formula & symmetry & system & method & volume [A^3/atom] & expt. \\
\hline
AgGaPH & P3m1 & - & r2SCAN & 16.1 & - \\
ZrSeTe & C2/m & -1.6% [100] uniaxial strain & r²SCAN+rVV10 & 28.3 & - \\
Cd₂InGa₃O₈ & R-3m & - & PBEsol & 12.0 & - \\
SrPb5Te6 & C2/m & at 4.5 GPa & PET-OMat-S (machine-learned potential) & 32.6 & - \\
Ti₂AgB₂ & Cmmm & - & HSE06 & 11.8 & - \\
YCu₂Si₂ & I4/mmm & - & PET-OMAD-S (machine-learned potential) & 15.3 & - \\
Ga3PAs2 & Pmm2 & - & r2SCAN & 21.9 & - \\
BaLa3Zn2 & P4mm & - & r2SCAN & 33.4 & - \\
YNaSSe & Cmmm & - & r2SCAN & 24.0 & - \\
BaMgGa & P4/nmm & - & MACE-MPA-0 (machine-learned potential) & 31.7 & - \\
Hf₄SiC₂S & P-6m2 & - & HSE06 & 15.2 & - \\
NiRu₂Al₃ & P-3m1 & - & PET-OMat-S (machine-learned potential) & 13.0 & - \\
ScSb2O4Cl & P4/mmm & - & LDA & 13.8 & - \\
silver nickel oxide (AgNiO₂) & C2/m & - & PBEsol & 10.6 & AgNiO2 (R-3m): volume 11.45 Å³/atom (diffraction) \\
Ru₅Ni & P-6m2 & - & HSE06 & 12.8 & - \\
LuSc₃Zn₂In₂ & I4mm & - & r²SCAN+D3(BJ)-ATM & 20.6 & - \\
CuSi2P3 & Imm2 & - & PET-OMAD-S (machine-learned potential) & 17.7 & - \\
Ni₂GaSi & P4/mmm & - & r2SCAN & 11.4 & - \\
ilmenite-type calcium metastannate & - & -1% [11-20] uniaxial strain & PBEsol & 13.3 & unstrained CaSnO3 (R-3): volume 13.29 Å³/atom (diffraction) \\
MgSc₂SnO₆ & R3 & under 4 GPa pressure & r2SCAN & 11.2 & - \\
SnHg4Se4Te & I-4m2 & - & MACE-MPA-0 (machine-learned potential) & 33.9 & - \\
AlBP₂ & P3m1 & +2% [11-20] uniaxial strain & r2SCAN & 16.2 & - \\
zinc-blende BeSe & F-43m & +1.5% biaxial strain in the (001) plane & GFN1-xTB (tight binding) & 17.3 & - \\
ScCuSe₂ & C2/m & - & PBEsol & 19.9 & - \\